1. Nb3CN2 in Immm, (010) surface, 8.9 Å film: PBE work function φ 3.29 eV
2. (010)-oriented Hf3CoPd2Ge3 surface in Amm2, 17.7 Å film: LDA (remark: doubtful: it includes the strain energy of another functional's geometry) specific surface energy 2.45 J m-2
3. gold, slab model of the (111) surface, about 7 Å thick, with Fe for the outermost Au: MS2 density of electronic states g(E) within roughly 0.2 eV on either side of the Fermi level 1.557 states/eV per atom, electron spin polarization in an energy window around EF -81.09 %, maximum site-projected spin moment 3.172 μB
4. (100)-oriented Y2Sc3N5 surface in C2/m, 14.3 Å film: PBE mean distance to the closest neighbouring atom 2.163 Å, distance between the top and bottom atomic planes of the slab 12.97 Å, smallest interatomic separation 1.962 Å
5. ScVTe10 in Amm2: PBE+D3(BJ) a-axis lattice constant 13.30 Å, length of lattice vector b 3.863 Å, unit-cell edge length c 14.35 Å, theoretical density 6.179 g cm⁻³, mean distance to the closest neighbouring atom 2.825 Å, mean interlayer distance 7.176 Å
6. NbSSe in P-6m2, neutral Nb-site vacancy (V_Nb) (next to 6 Se), 24-atom cell: MS2 (remark: doubtful) density of electronic states g(E) within roughly 0.4 eV on either side of the Fermi level 0.554 states/eV per atom
7. ZrHf2GeO8 in Pmm2: PBEsol ΔHf -2.98 eV/atom
8. hafnium zirconate in Pmmn: PBE computed Eg^dir 4.221 eV
9. CdZnTe2 in P3m1: LDA computed band gap 0.49 eV
10. 15R-carborundum in R3m, neutral C-site vacancy (V_C) (site 2 of 5), 40-atom cell: PBEsol computed widest DOS gap near the Fermi level EF 0.855 eV, computed E_gap (HOMO-LUMO) 0.236 eV [experiment: undoped SiC (15R, R3m): band gap = 3.0 eV (indirect)]
11. HfTiO4 in I41md: PBEsol a-axis lattice constant 6.658 Å, unit-cell edge length c 6.144 Å, theoretical density 7.082 g cm⁻³, mean distance to the closest neighbouring atom 1.965 Å, smallest interatomic separation 1.939 Å [experiment: HfTiO4 (Pbcn): density = 7.21 g/cm³]
12. (100)-oriented Pb2SnSe3 surface in I4/mmm, 8.6 Å film: PBEsol conduction band minimum below the vacuum level 3.90 eV
13. (100)-oriented PtNiGeSi surface in Pmn21, 7.0 Å film: RPBE computed band gap 0.00 eV
14. Mg2SnSiO6 in R3: HSE06@PBE computed widest DOS gap near the Fermi level EF 5.302 eV, computed E_gap (HOMO-LUMO) 5.302 eV
15. (010)-oriented platinum(IV) fluoride surface in Fdd2, 9.6 Å film: rSCAN work function φ 8.70 eV
16. AuSn4 in C2/c, neutral H interstitial, 30-atom cell, from the pure elements: PET-OMAD-S (machine-learned potential) ΔEf 0.68 eV
17. (100)-oriented HfTiGe2Si2 surface in C2, 8.8 Å film: optB86b-vdW work function φ 4.31 eV
18. FeF2 in P42/mnm: PBEsol (remark: not the ground state) atomic volume 11.7 Å3/atom [experiment: volume = 12.16 Å³/atom (diffraction)]
19. ZrTi2N3 in Immm: PET-OMat-S (machine-learned potential) arithmetic mean of the Voigt and Reuss shear moduli 135.9 GPa, Hill Young's modulus EH 344.7 GPa, Voigt-Reuss-Hill Poisson ratio ν_VRH 0.268, aggregate compressional wave velocity VP 8.448 km/s, transverse wave speed cT in a polycrystalline solid 4.757 km/s, Debye temperature (elastic) 718.4 K
20. B33 ZrNi in Cmcm, (010) surface, 20.0 Å film: LDA work function φ 3.86 eV
21. (10-10)-oriented CdI2-type palladium ditelluride surface, 17.7 Å film: PBE mean distance to the closest neighbouring atom 2.686 Å, distance between the top and bottom atomic planes of the slab 16.46 Å, smallest interatomic separation 2.674 Å
22. (100)-oriented Cd2Sn3O8 surface in C2/m, 10.6 Å film: r2SCAN conduction band minimum below the vacuum level 4.30 eV
23. HfSSe in P3m1, P substituting for Se (P_Se), 1 in 9: r2SCAN (remark: doubtful: it includes the strain energy of another functional's geometry) ΔE_sub 2.48 eV
24. (110)-oriented ScTaRuFe surface in P4mm, 8.7 Å film: RPBE work function φ 4.16 eV
25. MgAlInS4 in Imma: LDA mh* (harmonic average over directions) 0.806 mₑ
26. (11-20)-oriented Cu2InAlO4 surface in P-3m1, 7.7 Å film: PBEsol conduction band minimum below the vacuum level 4.16 eV
27. Cd2Zn2S3Te in P3m1: Stillinger-Weber (force field) atomic volume 24.2 Å3/atom
28. HfTa2Si6 in C222, neutral Ta-on-Hf antisite (Ta_Hf), 36-atom cell: PBEsol density of electronic states g(E) within roughly 0.4 eV on either side of the Fermi level 0.265 states/eV per atom
29. CsAg3Cl4 in Pm-3m: PBE+D3(BJ) (remark: doubtful: it includes the strain energy of another functional's geometry) CsCl–AgCl mixing energy (Fm-3m endmembers as reference) 251.4 meV/atom
30. (100)-oriented distrontium copper trioxide surface in Immm, 5.3 Å film: PET-OMat-S (machine-learned potential) specific surface energy 1.42 J m-2
31. MgZnO2 in R-3m, Sb substituting for Mg (Sb_Mg), under -1.6% of biaxial strain in the (0001) plane ({111} on the underlying cubic axes), 1 in 7: PBE a-axis lattice constant 2.993 Å, unit-cell edge length c 15.51 Å, mean distance between the dopant and its 6 nearest neighbours 2.272 Å, relative variation of the volume per atom 3.744 %
32. Al5InTe3Se3, nanosheet: PBEsol (remark: doubtful) E_vac − E_VBM 5.73 eV